Calculated properties

A neutral missing N atom (VN) in ZnSc3N [Imma] (periodic cell with 30 atoms) was studied in hybrid DFT (HSE06), where its calculated gap between filled and empty levels equals 0.000 eV.
Within PBEsol+D3(BJ)-ATM, a neutral Bi-on-U antisite in UBiTe [P4/nmm] (24-atom cell, from the pure elements) (remark: doubtful: it includes the strain energy of another functional's geometry) is found to have a formation energy of 1.0 eV.
Within DFT (PBEsol), the Ni6Pt(11-20) surface [R-3m] (3.8 Å thick film) is found to have a work function of 4.8 eV.
A neutral Sr interstitial in Sr3MoO6 [R-3] (40-atom cell) was studied in RS-DDH, where its calculated gap between filled and empty levels equals 2.487 eV, its net spin moment of the cell equals 2 μB and its largest spin moment on one atom equals 0.565 μB.
Within DFT-LDA, C replacing N (CN) (site 1 of 3) in Ga5InN3As3 [P3m1] (substitution level 1/12) (remark: doubtful) is found to have a net spin moment of the cell of 0.972 μB.
Within SOGGA11, LaTl2BiSe4 [P2/m] is found to have a shear modulus (Hill average) of 17.03 GPa, a Young's modulus (Hill average) of 40.62 GPa, a Poisson's ratio (Hill average) of 0.193, a longitudinal speed of sound in a polycrystal of 2.487 km/s, a transverse speed of sound in a polycrystal of 1.535 km/s and an elastic Debye temperature of 160.8 K.
the Mo3GeSi5(110) surface [Imm2] (12.2 Å thick film) was studied in hybrid DFT (HSE06), where its density of states within about 0.2 eV of the Fermi level equals 0.129 states/eV per atom.
AuPt3 [Cmmm] was studied in DFT-LDA, where its density of states within about 0.4 eV of the Fermi level equals 1.191 states/eV per atom.
Within hybrid DFT (HSE06), the (110) surface of Ba3Sc2Bi4 [C2/m] (13.8 Å film) is found to have an electron affinity of 2.7 eV.
The (110) surface of SrCu3Ge2 [C2/m] (7.8 Å film) was studied in WC, where its work function equals 3.1 eV.
Within rVV10, a 2D sheet of VHfSe4 [P21/m] (thickness 1 layer) is found to have a formation energy of -0.8 eV per atom.
Within r2SCAN+D3(BJ)-ATM, a neutral As-on-Zn antisite (AsZn) in ZnCdLa2As2O2 [P-4m2] (periodic cell with 32 atoms) (remark: doubtful: the moment doesn't fit the electron count, so bands are partly filled on this k-mesh) is found to have a net spin moment of the cell of 0.778 μB and a largest spin moment on one atom of 0.247 μB.
Bi replacing Se (BiSe) in Zn2Hg2S3Se [Cm] (substitution level 1/4) was studied in hybrid DFT (HSE06) (remark: doubtful), where its net spin moment of the cell equals 0.500 μB and its largest spin moment on one atom equals 0.161 μB.
Within vdW-DF3-opt2, Ti2V3C4 [C2/m] is found to have a density of states within about 0.4 eV of the Fermi level of 0.436 states/eV per atom.
Within PET-OMat-S (machine-learned potential), a neutral Sb vacancy (next to 4 Ag and 2 Sn) in AgSn4Sb5 [I4/mmm] (50-atom cell, from the pure elements) is found to have a formation energy of 0.1 eV.
A neutral missing N atom (VN) (site 4 of 4) in In3N2As [Cm] (periodic cell with 36 atoms) was studied in DFT (r2SCAN), where its density of states within about 0.4 eV of the Fermi level equals 0.130 states/eV per atom.
the ZnBeSe2(010) surface [Pmc21] (19.8 Å thick film) was studied in MACE-MPA-0 (machine-learned potential), where its surface energy equals 0.3 J/m².
Within BEEF-vdW, Be replacing C (BeC) in monoclinic disilver carbonate (substitution level 1/6) (remark: doubtful: it includes the strain energy of another functional's geometry) is found to have a substitution energy of -0.1 eV.
Within PBE0, Zn3Cd3S2Se4 [Cm] is found to have a calculated widest gap near the Fermi level of 2.796 eV and a calculated gap between filled and empty levels of 2.796 eV.
Within HSE12s, the Cu4Ta5Ge4(101) surface [I4/m] (3.4 Å thick film) is found to have a density of states within about 0.2 eV of the Fermi level of 0.533 states/eV per atom.
Ti substituting for V in V2MoCo [Fm-3m] (1 in 16) was studied in DFT (PBEsol) (remark: doubtful), where its net spin moment of the cell equals 5.782 μB.
Al replacing vanadium (Al_{V}) in V2MgP2O10 [C2/m] (substitution level 1/6) was studied in hybrid DFT (HSE06), where its substitution energy equals 1.5 eV.
the TiZrB4(11-20) surface [P6/mmm] (6.2 Å thick film) was studied in DFT (r2SCAN), where its surface energy equals 3.7 J/m².
Within DFT-LDA, BaCaZn2Ge2 [P-3m1] is found to have a density of states within about 0.4 eV of the Fermi level of 0.259 states/eV per atom.
Within DFT (PBEsol), a neutral missing P atom (VP) (next to 3 Al and 1 Ga) in Al2GaP3 [P63mc] (periodic cell with 36 atoms) (remark: doubtful: the moment doesn't fit the electron count, so bands are partly filled on this k-mesh) is found to have a net spin moment of the cell of 0.875 μB and a largest spin moment on one atom of 0.083 μB.
Ni replacing Co (Ni_{Co}) (next to 8 Si) in Co3VSi5 [I-4m2] (substitution level 1/12) was studied in hybrid DFT (HSE06), where its substitution energy equals -0.7 eV.
Within r2SCAN+D3(BJ)-ATM+SOC, Au replacing Pt (AuPt) in AlPtCaBa [R3m] (x_Au = 14.3%) is found to have a density of states within about 0.4 eV of the Fermi level of 0.859 states/eV per atom.
Al8Mo2W [C2/m] was studied in DFT (r2SCAN), where its calculated band gap equals 0.0 eV.
Ag2CdSiS4 [Pmn21] was studied in hybrid DFT (HSE06), where its lattice constant a equals 7.696 Å, its lattice constant b equals 7.077 Å and its lattice constant c equals 6.613 Å. In experiments on Ag2CdSiS4 (Pmn21), a = 7.957 Å (single crystal, 294 K, single-crystal X-ray diffraction, on the paper's own axes).
Within SevenNet-0 (machine-learned potential), HfSi2O6 [C2/c] is found to have a formation energy of -3.1 eV per atom.
Within DFT (PBEsol), B5P2AsBiSb [P1] is found to have a formation energy of 0.1 eV per atom.
Within DFT (PBEsol), Fe replacing In (FeIn) (site 3 of 3) in In2Pt3 [P63/mmc] (substitution level 1/16) is found to have a substitution energy of 1.7 eV.